HSEsol run on LaCoZnGa2 (space group I-4m2) finished: atomic volume = 18.8 Å³ per atom
SevenNet-0 (machine-learned potential) run on antifluorite Li2Te (space group Fm-3m), -1% biaxial strain in the (001) plane finished: atomic volume = 22.6 Å³ per atom; vs measured: unstrained Li2Te (Fm-3m): volume = 22.93 Å³/atom (diffraction)
HSE06 run on Sc8Zr2ZnHg (space group No. 139), ε_[110] = -2%, uniaxial finished: atomic volume = 23.2 Å³ per atom
PBEsol run on Hf4Ni (space group No. 87), at p = 6 GPa finished: atomic volume = 18.1 Å³ per atom
HSE12 run on Ti2AgAl3 (space group Cmmm) finished: atomic volume = 16.0 Å³ per atom
r²SCAN run on Ga3AlN4 (space group No. 121), +2.4% biaxial strain parallel to (001) finished: atomic volume = 11.4 Å³ per atom
HSE06+D3 run on NaBO2 (space group C2/c) finished: atomic volume = 10.6 Å³ per atom; vs measured: NaBO2 (R-3c): volume = 11.08 Å³/atom (diffraction)
PBEsol run on Cs2KInBrCl3 (space group Pm) finished: atomic volume = 36.7 Å³ per atom
HSEsol run on Li3O (space group No. 162) finished: atomic volume = 14.3 Å³ per atom
AM05 run on sperrylite (PtAs2) finished: atomic volume = 17.8 Å³ per atom; vs measured: volume = 17.70 Å³/atom (diffraction)
r2SCAN+rVV10 run on V4ReMo3 (space group No. 69) finished: atomic volume = 14.2 Å³ per atom
HSE06 run on Ag2HgSnSe4 (space group I-42m) finished: atomic volume = 28.4 Å³ per atom; vs measured: Ag2HgSnSe4 (Pmn21): volume = 27.13 Å³/atom (diffraction)
r²SCAN run on MgLiTe2 (space group No. 38) finished: atomic volume = 28.3 Å³ per atom
PET-OMat-S (machine-learned potential) run on BaCa2Mg (space group Fm-3m) finished: atomic volume = 38.6 Å³ per atom
HSE06 run on LaY4Si2O12 (space group No. 12) finished: atomic volume = 12.5 Å³ per atom
TM run on Cr3Si-type Mo3Sn finished: atomic volume = 16.4 Å³ per atom
r²SCAN run on AgGaSe2 (space group No. 31) finished: atomic volume = 25.2 Å³ per atom; vs measured: AgGaSe2 (I-42d): volume = 24.42 Å³/atom (diffraction)
PET-OMAD-S+D3(BJ) (machine-learned potential) run on kesterite Cu2ZnGeS4 (space group No. 82), +1% biaxial strain parallel to (100) finished: atomic volume = 17.7 Å³ per atom
r²SCAN run on Al5As2Sb3 (space group No. 166), -3% biaxial strain parallel to (11-20) finished: atomic volume = 20.6 Å³ per atom
r2SCAN+SOC run on Rh2ZnIn (space group No. 123) finished: atomic volume = 14.8 Å³ per atom
PET-OMat-S (machine-learned potential) run on Zr2AuCu (space group P4/mmm) (remark: doubtful: it relaxed to a cell whose proportions differ from the given one's by over 8%) finished: atomic volume = 18.8 Å³ per atom
LDA run on TaSe2H (space group R3m) finished: atomic volume = 16.0 Å³ per atom
HISS run on CuCoPd2As2 (space group No. 115) (remark: doubtful: the cell isn't fully relaxed) finished: atomic volume = 15.0 Å³ per atom
r2SCAN+SOC run on CsAuF6 (space group No. 166), +1% biaxial strain parallel to (0001) finished: atomic volume = 18.9 Å³ per atom